DFT results

lithium nitride (Li3N) (P63/m, #176)
functional: DFT (r2SCAN)
volume: 10.3 Å³ per atom
expt.: Li3N (P6/mmm): volume = 11.36 Å³/atom (diffraction)

Cu2GdNaP2 (P-3m1, #164)
functional: DFT (r2SCAN)
volume: 18.1 Å³ per atom

CuIn (C2/m, #12)
functional: DFT (r2SCAN)
volume: 17.3 Å³ per atom

GaISe3Zn2 (P1, #1)
functional: r²SCAN+rVV10
volume: 25.5 Å³ per atom

osmium monosilicide (OsSi) (Pm-3m, #221)
functional: DFT (PBE)
volume: 12.9 Å³ per atom
expt.: OsSi (P213): volume = 13.22 Å³/atom (diffraction)

LaMg3 (Fm-3m)
functional: DFT (PBE)
volume: 26.5 Å³ per atom
expt.: volume = 26.29 Å³/atom (diffraction)

Ca2Cu (I4/mmm, #139)
functional: DFT (r2SCAN)
volume: 28.4 Å³ per atom

barium hexafluoronickelate(IV) (BaNiF6) (R-3m, #166)
functional: r²SCAN+U
volume: 13.5 Å³ per atom

AlO2Tl (Ima2, #46)
functional: DFT (r2SCAN)
volume: 14.9 Å³ per atom
expt.: AlO2Tl (R-3m): volume = 14.90 Å³/atom (diffraction)

AgCrO4 (Cmcm, #63)
functional: r²SCAN+U
volume: 14.2 Å³ per atom

AlInSe4Zn (I-4, #82)
functional: r²SCAN+rVV10
volume: 25.2 Å³ per atom

BeRh2Te (P4/nmm, #129)
functional: DFT (PBE)
volume: 18.2 Å³ per atom

Ba2O10Pb2Ti3 (Fmm2, #42)
functional: r²SCAN+rVV10
volume: 13.4 Å³ per atom

N5Ti4 (C2/m, #12)
functional: DFT (PBE)
volume: 10.4 Å³ per atom

PtRhSb (Pnma, #62)
functional: DFT (r2SCAN)
volume: 17.3 Å³ per atom

L12 Rh3Th
functional: DFT (PBE)
volume: 17.6 Å³ per atom
expt.: volume = 18.17 Å³/atom (diffraction)

BaPdAs (P63/mmc)
functional: DFT (r2SCAN)
volume: 26.2 Å³ per atom

defect chalcopyrite zinc gallium telluride
functional: DFT (r2SCAN)
volume: 30.8 Å³ per atom

Hf2InN (P63/mmc, #194)
functional: DFT (r2SCAN)
volume: 16.7 Å³ per atom

C15 LaRh2 (Fd-3m)
functional: DFT (r2SCAN)
volume: 18.7 Å³ per atom
expt.: volume = 18.63 Å³/atom (diffraction)

Sr2BiTaO6 (R3)
functional: DFT (r2SCAN)
volume: 15.1 Å³ per atom

AlGa2Ni3 (Cmcm, #63)
functional: DFT (r2SCAN)
volume: 11.8 Å³ per atom

C2CoTb (Amm2, #38)
functional: DFT (r2SCAN)
volume: 12.0 Å³ per atom

K2NiF4-type rubidium tetrafluorozincate
functional: DFT (r2SCAN)
volume: 16.7 Å³ per atom